Calculated properties

Zn3MnO4 (zinc manganese oxide) in I-42m by r²SCAN+U -> average volume of zinc atoms by Bader partitioning 10.6 Å^3, average volume of manganese atoms by Bader partitioning 11.7 Å^3, average volume of oxygen atoms by Bader partitioning 13.5 Å^3
CaIn2S4 (calcium indium sulfide) in Cmcm by r2SCAN meta-GGA -> cell volume per atom 21.7 Å^3/atom [observed: CaIn2S4 (Fd-3m): volume = 22.33 Å³/atom (diffraction)]
RaS2O7 in P-1 by r2SCAN meta-GGA -> formation energy from the elements -1.93 eV atom⁻¹
intermetallic Ca8MgGa2 in Immm by r2SCAN meta-GGA -> average volume of calcium atoms by Bader partitioning 20.4 Å^3, average volume of magnesium atoms by Bader partitioning 67.9 Å^3, average volume of gallium atoms by Bader partitioning 62.7 Å^3
Ba2CaSb2 (barium calcium antimonide) in Ibam, 121Sb Mössbauer spectroscopy by r²SCAN+rVV10 -> antimony isomer shift referenced to InSb 1.26 mm/s, Sb quadrupole interaction eQV_zz -1.49 mm/s, principal EFG component V_zz at the Sb site 3.40 ×10²¹ V/m², quadrupole asymmetry parameter for antimony 0.90
Ba2Ca(BO3)2 in R-3m by r2SCAN meta-GGA -> formation energy from the elements -3.10 eV atom⁻¹
intermetallic BaMg2Bi2 in I4/mmm by r²SCAN+rVV10 -> effective mass of electrons 0.35 m₀
intermetallic TiVWIr in F-43m by r2SCAN meta-GGA -> computed band-gap energy 0.00 eV
K5H3Cl2 in C2/m by r²SCAN+rVV10 -> formation energy from the elements -1.08 eV atom⁻¹
HgPdBr6 (mercury palladium bromide) in C2/m by HSE06 hybrid DFT -> computed band-gap energy 1.13 eV
Tl2Rb3Cl3F2 in I4/mmm by r²SCAN+rVV10 -> Rb 4p orbital occupancy per atom 6.0, occupied Rb 4p band centre relative to the VBM -9.20 eV, Tl 6s orbital occupancy per atom 1.8, occupied Tl 6s band centre relative to the VBM -2.47 eV, Tl 6p orbital occupancy per atom 0.5, occupied Tl 6p band centre relative to the VBM -2.06 eV
CoBO3 in R-3c by r²SCAN+U -> m*_DOS (electrons) 4.4 m₀, effective DOS N_c (T = 300 K) 2.3e+20 cm⁻³, energy difference between the first and second conduction bands 0.53 eV, m_h 1.9 m₀, DOS effective mass m*_DOS (holes) 6.5 m₀, N_v at 300 K 4.2e+20 cm⁻³